{"compound": "ordered Ta₀.₂Nb₀.₈N", "space_group": "#166", "system": "at 3 GPa", "method": "GGA-PBEsol", "mean atomic volume [Å3/atom]": 10}
{"compound": "CeGaO3", "space_group": "R-3c", "method": "r²SCAN", "mean atomic volume [Å3/atom]": 12}
{"compound": "Ga1 S1", "space_group": "#139", "measured": "Ga1 S1 (P63/mmc): volume 21.57 Å³/atom (diffraction)", "method": "PET-OMat-S (machine-learned potential)", "mean atomic volume [Å3/atom]": 18}
{"compound": "L12 Ni3Ge", "space_group": "Pm-3m", "system": "at 9 GPa", "method": "r²SCAN", "mean atomic volume [Å3/atom]": 11}